When GaB3SbN3 (R3m) is calculated with DFT (PBEsol), the density is 3.740 g/cm³, the mean distance to the nearest neighbour is 1.598 Å, the lattice constant a is 5.935 Å, the lattice constant c is 11.61 Å and the mean distance from the N site to its 4 nearest neighbours is 1.853 Å. When Li2NbBiSe6 (R-3) is calculated with DFT (PBEsol), the density is 5.898 g/cm³, the mean distance to the nearest neighbour is 2.596 Å, the lattice constant a is 6.326 Å, the lattice constant c is 19.24 Å and the mean distance from the Se site to its 3 nearest neighbours is 2.643 Å. When BaMnSTe (Pmm2) is calculated with DFT (PBEsol), the density is 5.211 g/cm³, the mean distance to the nearest neighbour is 2.656 Å, the lattice constant a is 4.397 Å, the lattice constant b is 5.286 Å, the lattice constant c is 9.651 Å and the mean distance from the Mn site to its 5 nearest neighbours is 2.611 Å. When Ba2TiPbO6 (Fm-3m) ((001) in-plane biaxial strain of -1.2%) is calculated with DFT (PBEsol), the density is 7.504 g/cm³, the mean distance to the nearest neighbour is 2.158 Å, the shortest distance from O to its first shell of neighbours is 1.942 Å, the longest distance from O to its first shell of neighbours is 2.182 Å and the strain normal to the (001) plane is 0.835 %. When Ba2CuS3 (P-6) is calculated with DFT (r2SCAN), the density is 3.463 g/cm³, the mean distance to the nearest neighbour is 2.483 Å, the lattice constant a is 7.197 Å, the lattice constant c is 4.643 Å and the mean distance from the S site to its first shell of neighbours is 2.191 Å. We ran DFT (PBE) on Rb2ScTa2O8 (P4/mmm) and found that its density is 5.380 g/cm³, its mean distance to the nearest neighbour is 2.267 Å, its lattice constant a is 3.839 Å, its lattice constant c is 14.78 Å and its mean distance from the Rb site to its 8 nearest neighbours is 3.206 Å. Experiment gives SnS2 (hexagonal, P-3m1) a density of 4.5 g/cm³. When tin disulfide (I-42d) is calculated with r2SCAN+D3(BJ), the density is 3.736 g/cm³, the mean distance to the nearest neighbour is 2.405 Å, the lattice constant a is 5.622 Å, the lattice constant c is 10.28 Å and the shortest distance from Sn to another atom is 2.405 Å. Experimentally, Mn3InC (Pm-3m) has a = 3.997 Å (room-temperature powder XRD). When antiperovskite Mn3InC (Pm-3m) is calculated with DFT (PBE), the density is 7.902 g/cm³, the mean distance to the nearest neighbour is 2.135 Å, the lattice constant a is 3.943 Å and the mean distance from the In site to its 12 nearest neighbours is 2.788 Å.